DFT results

DFT (r2SCAN) run on TaW4Cr4 (space group I4/mmm), under 12 GPa pressure finished: lattice parameter a = 9.031 Å, length of lattice vector c = 3.015 Å, calculated density = 15.18 g/cm3, average nearest-neighbor distance = 2.565 Å, shortest Cr–neighbor distance in the first coordination shell = 2.534 Å, longest center-to-vertex distance in the Cr coordination polyhedron = 3.075 Å
r2SCAN+D3(BJ) run on ZrPt2S2Se4 (space group P3m1) finished: lattice parameter a = 3.688 Å, length of lattice vector c = 16.49 Å, calculated density = 7.364 g/cm3, average nearest-neighbor distance = 2.518 Å
hybrid DFT (HSE06) run on MgHg2Zn3S6 (space group Pmm2), under 2 GPa pressure finished: lattice parameter a = 3.927 Å, b lattice parameter = 3.931 Å, length of lattice vector c = 16.84 Å, calculated density = 5.201 g/cm3, average nearest-neighbor distance = 2.385 Å, average nearest-neighbor distance at the 4-coordinate S site = 2.417 Å
DFT (r2SCAN) run on WMo (space group Cmme) finished: lattice parameter a = 3.162 Å, b lattice parameter = 4.485 Å, length of lattice vector c = 8.932 Å, calculated density = 14.67 g/cm3, average nearest-neighbor distance = 2.733 Å
hybrid DFT (HSE06) run on Pb4S3Te (space group C2/m), uniaxially strained by +1.5% along [100] finished: lattice parameter a = 14.55 Å, b lattice parameter = 4.286 Å, length of lattice vector c = 7.427 Å, calculated density = 7.657 g/cm3, average nearest-neighbor distance = 3.008 Å, shortest Te–neighbor distance in the first coordination shell = 3.152 Å
DFT-PBEsol run on Ag2Cu2TiS4 (space group I-42m) finished: lattice parameter a = 5.455 Å, length of lattice vector c = 11.49 Å, calculated density = 5.041 g/cm3, average nearest-neighbor distance = 2.338 Å
DFT (r2SCAN) run on Zr4FeNiAs2 (space group Pm) finished: lattice parameter a = 5.353 Å, b lattice parameter = 3.706 Å, length of lattice vector c = 7.571 Å, calculated density = 7.385 g/cm3, average nearest-neighbor distance = 2.541 Å, lattice angle β of the conventional cell = 109.6 °
DFT (r2SCAN) run on Rb2Cu2TiS4 (space group P4_2/mcm), -0.5% (001) biaxial strain finished: lattice parameter a = 5.565 Å, length of lattice vector c = 13.34 Å, calculated density = 3.812 g/cm3, average nearest-neighbor distance = 2.555 Å, shortest Ti–neighbor distance in the first coordination shell = 2.274 Å, longest center-to-vertex distance in the Ti coordination polyhedron = 2.274 Å [experiment: unstrained Rb2Cu2TiS4 (P42/mcm): a = 5.605, c = 13.154 Å (153 K, X-ray diffraction)]
DFT (r2SCAN) run on Sc6Zr3SO2 (space group C2/m) finished: lattice parameter a = 8.243 Å, b lattice parameter = 9.315 Å, length of lattice vector c = 5.963 Å, calculated density = 4.413 g/cm3, average nearest-neighbor distance = 2.267 Å, lattice angle β of the conventional cell = 93.13 °
hybrid DFT (HSE06) run on Cu2ZnSiS2Se2 (space group Fmm2) finished: lattice parameter a = 7.556 Å, b lattice parameter = 7.692 Å, length of lattice vector c = 10.90 Å, calculated density = 4.641 g/cm3, average nearest-neighbor distance = 2.254 Å, shortest Zn–neighbor distance in the first coordination shell = 2.405 Å
DFT (r2SCAN) run on Ta3VCo2 (space group Fmm2), +1.5% uniaxial strain along [001] finished: lattice parameter a = 4.895 Å, b lattice parameter = 8.384 Å, length of lattice vector c = 8.583 Å, calculated density = 13.42 g/cm3, average nearest-neighbor distance = 2.521 Å, shortest Co–neighbor distance in the first coordination shell = 2.448 Å
DFT (r2SCAN) run on Ti2WCu6 (space group P6/mmm), under 4.5 GPa pressure finished: lattice parameter a = 7.237 Å, length of lattice vector c = 2.504 Å, calculated density = 9.664 g/cm3, average nearest-neighbor distance = 2.441 Å, average nearest-neighbor distance at the 14-coordinate W site = 2.686 Å
r2SCAN+rVV10 run on Sn3Sb6Te11Se (space group Cm) finished: lattice parameter a = 7.484 Å, b lattice parameter = 12.96 Å, length of lattice vector c = 14.15 Å, calculated density = 6.316 g/cm3, average nearest-neighbor distance = 3.021 Å, lattice angle β of the conventional cell = 100.2 °
r2SCAN+D3(BJ) run on Bi4Se3 (space group R-3m) finished: lattice parameter a = 4.261 Å, length of lattice vector c = 82.31 Å, calculated density = 8.258 g/cm3, average nearest-neighbor distance = 2.941 Å
DFT-PBEsol run on Pd4InGa5 (space group Cm) finished: lattice parameter a = 12.86 Å, b lattice parameter = 4.265 Å, length of lattice vector c = 7.409 Å, calculated density = 8.866 g/cm3, average nearest-neighbor distance = 2.567 Å, lattice angle β of the conventional cell = 124.9 °
DFT (r2SCAN) run on La6GeSb2 (space group Amm2) finished: lattice parameter a = 4.538 Å, b lattice parameter = 14.86 Å, length of lattice vector c = 8.543 Å, calculated density = 6.627 g/cm3, average nearest-neighbor distance = 3.155 Å
DFT (r2SCAN) run on Co3PtCu (space group R3m), under 7.5 GPa pressure finished: lattice parameter a = 2.569 Å, length of lattice vector c = 30.91 Å, calculated density = 12.27 g/cm3, average nearest-neighbor distance = 2.470 Å, shortest Cu–neighbor distance in the first coordination shell = 2.502 Å, longest center-to-vertex distance in the Cu coordination polyhedron = 2.569 Å
DFT (r2SCAN) run on FeAg2CuO4 (space group P2/m) finished: lattice parameter a = 5.389 Å, b lattice parameter = 2.877 Å, length of lattice vector c = 6.431 Å, calculated density = 7.035 g/cm3, average nearest-neighbor distance = 1.953 Å, lattice angle β of the conventional cell = 109.1 °
r2SCAN+rVV10 run on α-molybdic oxide (space group Pnma), +2.4% (010) biaxial strain finished: lattice parameter a = 14.01 Å, b lattice parameter = 3.661 Å, length of lattice vector c = 3.997 Å, calculated density = 4.665 g/cm3, average nearest-neighbor distance = 1.757 Å, shortest O–neighbor distance in the first coordination shell = 1.675 Å [experiment: MoO3 (Pnma): a = 13.86, b = 3.697, c = 3.962 Å (diffraction, on the paper's own axes); unstrained MoO3 (Pnma): density 4.7 g/cm³ (given as relative density)]
DFT-PBEsol run on Sc3Ag3VTe8 (space group R-3m), under 1.5 GPa pressure finished: lattice parameter a = 7.897 Å, length of lattice vector c = 21.31 Å, calculated density = 6.623 g/cm3, average nearest-neighbor distance = 2.826 Å, shortest Ag–neighbor distance in the first coordination shell = 2.907 Å, longest center-to-vertex distance in the Ag coordination polyhedron = 2.917 Å
HSE06+D3 run on CH4N2Se (space group Pmc2_1), under 3 GPa pressure finished: lattice parameter a = 8.313 Å, calculated density = 2.574 g/cm3, average nearest-neighbor distance = 1.158 Å, shortest Se–neighbor distance in the first coordination shell = 1.855 Å, longest center-to-vertex distance in the Se coordination polyhedron = 1.856 Å, relative volume variation = -17.50 %
DFT-PBEsol run on Sc5Co4Cu (space group P4/mmm) finished: lattice parameter a = 3.065 Å, length of lattice vector c = 15.90 Å, calculated density = 5.826 g/cm3, average nearest-neighbor distance = 2.668 Å
r2SCAN+D3(BJ) run on C5H5NTe3 (space group P-1), +2.4% (001) biaxial strain finished: lattice parameter a = 4.573 Å, b lattice parameter = 7.380 Å, length of lattice vector c = 13.37 Å, calculated density = 3.586 g/cm3, average nearest-neighbor distance = 1.395 Å, shortest C–neighbor distance in the first coordination shell = 1.086 Å
DFT (r2SCAN) run on HfNiGe (space group Pnma) finished: lattice parameter a = 6.482 Å, b lattice parameter = 3.844 Å, length of lattice vector c = 7.258 Å, calculated density = 11.38 g/cm3, average nearest-neighbor distance = 2.501 Å, shortest interatomic distance involving Ni = 2.395 Å [experiment: a = 6.5, b = 3.81, c = 7.29 Å (quoted from experiment, on the paper's own axes)]
DFT-PBEsol run on FeCoPd4Ni10 (space group C2/m), +1% uniaxial strain along [010] finished: lattice parameter a = 5.508 Å, b lattice parameter = 15.14 Å, length of lattice vector c = 5.086 Å, calculated density = 9.935 g/cm3, average nearest-neighbor distance = 2.461 Å, shortest Ni–neighbor distance in the first coordination shell = 2.432 Å
r2SCAN+rVV10 run on Sn2GeZnO4 (space group Pm) finished: lattice parameter a = 4.571 Å, b lattice parameter = 3.234 Å, length of lattice vector c = 9.342 Å, calculated density = 5.393 g/cm3, average nearest-neighbor distance = 1.969 Å, lattice angle β of the conventional cell = 101.6 °
DFT (r2SCAN) run on TiAl2 (space group I41/amd), +0.75% biaxial strain in the (001) plane finished: lattice parameter a = 3.979 Å, length of lattice vector c = 24.04 Å, calculated density = 3.554 g/cm3, average nearest-neighbor distance = 2.730 Å, shortest Ti–neighbor distance in the first coordination shell = 2.733 Å, longest center-to-vertex distance in the Ti coordination polyhedron = 3.010 Å [experiment: unstrained TiAl2 (I41/amd): a = 3.971, c = 24.313 Å (powder, X-ray diffraction), density 3.512 g/cm³ (X-ray density)]
DFT-PBEsol run on Ni2AgCuIn2 (space group P3m1) finished: lattice parameter a = 4.336 Å, length of lattice vector c = 5.462 Å, calculated density = 9.680 g/cm3, average nearest-neighbor distance = 2.606 Å
DFT (r2SCAN) run on V6Cr5Al (space group Immm) finished: lattice parameter a = 4.106 Å, b lattice parameter = 5.852 Å, length of lattice vector c = 12.44 Å, calculated density = 6.585 g/cm3, average nearest-neighbor distance = 2.501 Å
DFT (r2SCAN) run on HfAgGe2 (space group P4/nmm) finished: lattice parameter a = 3.842 Å, length of lattice vector c = 9.615 Å, calculated density = 10.10 g/cm3, average nearest-neighbor distance = 2.748 Å
hybrid DFT (HSE06) run on AgCuAl2S4 (space group I-42m), under 20 GPa pressure finished: lattice parameter a = 5.005 Å, length of lattice vector c = 10.67 Å, calculated density = 4.394 g/cm3, average nearest-neighbor distance = 2.194 Å, shortest Cu–neighbor distance in the first coordination shell = 2.178 Å, longest center-to-vertex distance in the Cu coordination polyhedron = 2.178 Å
DFT-PBEsol run on Fe3CoPdNi (space group P4mm) finished: lattice parameter a = 2.958 Å, length of lattice vector c = 8.092 Å, calculated density = 9.183 g/cm3, average nearest-neighbor distance = 2.453 Å